Calculated properties

| crystal | space group | observed | method | remark | result |
|---|---|---|---|---|---|
| monoclinic Ta4NbMo3C6 | Pm, #6 | - | PET-OMat-S (machine-learned potential) | - | bulk modulus B 271 GPa |
| monoclinic YNbO4 | P21/c, #14 | YNbO4 (C2/c): volume = 12.22 Å³/atom (diffraction) | PBEsol | - | atomic volume 13 Å³ per atom |
| orthorhombic NbMoS4 | Pmmn, #59 | - | PET-MAD-S 1.6 (machine-learned potential) | doubtful: it includes the strain energy of another functional's geometry | E_form -1.1 eV/atom |
| orthorhombic ordered Cd0.25Mg0.75Se0.25Te0.25S0.5 | Pmm2, #25 | - | PET-MAD-S 1.6 (machine-learned potential) | - | E_form -1.3 eV/atom |